ScHfSb (P4/nmm), neutral antisite Sb on the Sc sublattice, 24-atom supercell, elemental reference states; optB86b-vdW (remark: doubtful: it includes the strain energy of another functional's geometry); formation enthalpy 2.54 eV
Nb3VGa2C2 (P3m1), Al atom occupying a Ga lattice site (next to 6 Ga, 3 Nb and 3 V), 1 in every 8 substituted; GGA-PBEsol; DOS near E_F (about ±0.4 eV) 0.447 states/eV per atom
IrCo4Al5 (Cmmm), (010) slab, thickness t = 10.1 Å; r²SCAN+rVV10; E_vac − E_F 5.00 eV
D019 Ni3In, (0001) slab, thickness t = 10.4 Å; GGA-PBEsol; DOS near E_F (about ±0.2 eV) 1.266 states/eV per atom; DOS spin polarization near E_F -49.96 %; largest on-site spin moment 0.279 μ_B
Nb5Mo4 (I4/mmm), (110) surface, 6.8 Å film; HSE (remark: doubtful: it includes the strain energy of another functional's geometry); E_surf 2.81 J/m²
Ru2PtNiAl4 (R-3m), (11-20) surface, 10.5 Å film; HSE03; calculated bandgap 0.00 eV
WV3Se8, neutral vanadium vacancy (site 3 of 3) in a sheet, 36-atom supercell, elemental reference states; HSE (remark: doubtful: it includes the strain energy of another functional's geometry); formation enthalpy 5.99 eV
ZrMoN (P4/nmm), (100) slab, thickness t = 8.0 Å; GGA-PBEsol; E_surf 3.15 J/m²
Cd3S2Se (P6_3mc), (10-10) slab, thickness t = 10.9 Å; HSE; calculated bandgap 2.17 eV
Sb4S2SeTe3 (Cm), two-dimensional (2D) nanosheet, 1 monolayer; LDA (remark: doubtful); valence band maximum below the vacuum level 6.06 eV
MgHfZn2 (Fm-3m), Li atom occupying a Mg lattice site, 1 in every 8 substituted; r²SCAN+SOC; DOS near E_F (about ±0.4 eV) 0.288 states/eV per atom
LaPd4Pt2Sb (P-4m2); MS1 (remark: doubtful: it includes the strain energy of another functional's geometry); mixing enthalpy with respect to P4/mmm LaPd6Sb and P4/mmm LaPt6Sb -15.34 meV atom⁻¹
Ga3Al3N4As2 (P3m1); r²SCAN; cell parameter a 3.401 Å; unit-cell parameter c 17.08 Å
Pt3Ni (Pmmm), (110) surface, 8.8 Å film; r²SCAN; average distance from each atom to its closest neighbor 2.675 Å; z_max − z_min of the slab's atomic positions 6.736 Å; shortest nearest-neighbor distance 2.645 Å
Sc3SiTe2 (C2/m), (010) slab, thickness t = 12.0 Å; HSE12; calculated bandgap 0.00 eV
TiPt3S8 (P-3m1), Bi substituting for Pt (site 1 of 2), 1 in 12; rVV10; DOS near E_F (about ±0.4 eV) 0.240 states/eV per atom
ScPt2Zn2Ga2 (R-3m), (0001) slab, thickness t = 13.8 Å; LDA (VWN); DOS near E_F (about ±0.2 eV) 0.497 states/eV per atom
La3NiInS7 (P63), Sb substituting for S (site 1 of 3), 1 in 14; r²SCAN (remark: not the ground state); cell parameter a 10.26 Å; unit-cell parameter c 6.488 Å; ⟨d_NN⟩ at the dopant site 2.610 Å; change in average atomic volume 4.552 %
Ca2Ni4InSb3 (P-4m2); LDA; DOS near E_F (about ±0.4 eV) 0.574 states/eV per atom
Ti5Ru6Al (Immm), neutral Ru vacancy (next to 1 Al and 7 Ti), 24-atom supercell, elemental reference states; r²SCAN; formation enthalpy 3.26 eV
In3GaP4 (P-4m2), neutral In vacancy (site 1 of 2), 32-atom cell, from the pure elements; r²SCAN; formation enthalpy 4.73 eV
HfSeTe, neutral Hf vacancy (next to 4 Se and 2 Te) in a sheet, 27-atom supercell, elemental reference states; PET-OMat-S+D3(BJ) (machine-learned potential); formation enthalpy 4.96 eV
ZrCu2Zn (Fm-3m); GGA-PBEsol; volume 14.4 Å³ per atom [observed: volume = 14.75 Å³/atom (diffraction)]
Rb2NaMnO4 (P2_1/m), (010) slab, thickness t = 8.9 Å; HSE; largest on-site spin moment 1.637 μ_B
Ir5Co4 (I4/mmm), (100) slab, thickness t = 7.8 Å; GGA-PBEsol (remark: not the ground state); E_vac − E_F 4.72 eV
Hf5Ti2C7 (P-1); optB88-vdW; DOS near E_F (about ±0.4 eV) 0.152 states/eV per atom
Hf10PtSb5 (C2), neutral Hf vacancy (15-fold site), supercell of 32 atoms; GGA-PBEsol; DOS near E_F (about ±0.4 eV) 0.716 states/eV per atom
BSe (R3m), two-dimensional (2D) nanosheet, 1 monolayer; TASK; CBM depth below vacuum 2.28 eV
InAl3P3Sb (R3m), Si atom occupying an Al lattice site (next to 4 P), 1 in every 12 substituted; optPBE-vdW; energy of substitution 2.07 eV
InSb3SeTe5 (R3m), neutral antisite Se on the Sb sublattice (site 3 of 3), supercell of 40 atoms; rVV10 (remark: doubtful); DOS near E_F (about ±0.4 eV) 0.286 states/eV per atom
Pt2SSe3 (P2_1/m), two-dimensional (2D) nanosheet, 2 monolayers; HSE06+D3(BJ); calculated bandgap 1.14 eV
La2Rh3Al (R-3m), neutral antisite La on the Al sublattice, supercell of 24 atoms; r²SCAN; mean radial displacement of the defect's first coordination shell (positive outward) 0.099 Å; displacement d_max of the most displaced host atom 0.120 Å